Crystal, Symmetry, Case, Functional, Volume per atom [A^3/atom], observed
SnO₂, Fd-3m, -, rigid-ion Morse (force field), 29.0, SnO2 (P42/mnm): volume = 11.92 Å³/atom (diffraction)
InGa2ScN4, P3m1, -1% uniaxial strain along [0001], GGA-PBEsol, 13.0, -
TiTa, Pm-3m, -, PET-MAD-S 1.6 (machine-learned potential), 17.5, -
monoclinic K₂SnBr₆, -, (001) in-plane biaxial strain of -0.5%, GGA-PBEsol, 32.4, -
Zn3SeTe2, P3m1, -1% biaxial strain in the (0001) plane, SevenNet-0 (machine-learned potential), 27.2, -
YHfRu2, P4/mmm, -2.4% biaxial strain in the (001) plane, MACE-MPA-0 (machine-learned potential), 17.9, -
LiNbO3-type MgSiO₃, -, (0001) in-plane biaxial strain of +2.4%, GGA-PBE, 8.9, unstrained MgSiO3 (Pbca): volume = 10.43 Å³/atom (diffraction)
CsRbSnF₆, P3m1, (10-10) in-plane biaxial strain of +2%, GGA-PBEsol, 18.5, -
ordered Sc₀.₅Al₀.₅N, P4/mmm, under an applied pressure of 6 GPa, GGA-PBEsol, 9.7, -
CaZnO₂, P-4m2, (001) in-plane biaxial strain of +1.5%, GGA-PBEsol, 12.8, -
Sn4Ge4SeTe7, Cm, -, r²SCAN, 30.3, -
Ag₇In₅, Imm2, +2.4% [100] uniaxial strain, PET-OMat-S (machine-learned potential), 20.6, -
Li4Tl2CS, R-3m, -, GGA-PBE, 18.3, -
Si₃N₂P₂, P2₁/m, -, GGA-PBEsol, 14.3, -
Cs₂AgYF₆, P4/mmm, "P4/mmm site ordering, fraction of unlike pairs = 67%", GGA-PBE, 21.3, -
In₂YAlN₄, P3m1, (0001) in-plane biaxial strain of +2.25%, GGA-PBE, 15.6, -
ordered NbS₀.₅Se₁.₅, P-6m2, (0001) in-plane biaxial strain of +1.5%, PBE+D3(BJ), 21.1, -
Zr₅Bi₃Sb, P6₃/mcm, -, LAK, 24.6, -
Zr₂Nb₂WC₅, R-3m, -, PET-OMat-S (machine-learned potential), 11.8, -
Ba₃O₂S, I4/mmm, -, GGA-PBEsol, 25.5, -
WS₃, P-42₁m, under an applied pressure of 1 GPa, MACE-MPA-0+D3(BJ) (machine-learned potential), 24.7, -
Ga3AlO6, Cm, +1% uniaxial strain along [001], SevenNet-0+D3(BJ) (machine-learned potential), 10.4, -
Ge₂BiInTe₅, R3m, -, DFT-LDA, 28.9, -
Li4NCl, R-3m, -1% biaxial strain in the (0001) plane, GGA-PBE, 12.6, -
CoAuSe₄, P2₁/c, (001) in-plane biaxial strain of +2%, PET-MAD-S 1.6 (machine-learned potential), 20.1, -
ordered AlAs₀.₅Sb₀.₅, R3m, -, PBE+D3(BJ), 25.9, -
IrRhCu₆, P-6m2, -, PET-OMat-S (machine-learned potential), 12.6, -
YInN₂, P-3m1, under an applied pressure of 2 GPa, PET-OMat-S (machine-learned potential), 13.7, -
Al₃PAsSb, Imm2, -, PET-OMat-S (machine-learned potential), 24.6, -
FeCoGeSi, P2₁, (001) in-plane biaxial strain of +1.5%, rSCAN, 11.7, -
CsGeCl₃, R3m, -, GGA-PBEsol, 29.5, -
Zn2SSe, P3m1, -, DFT-LDA, 20.2, -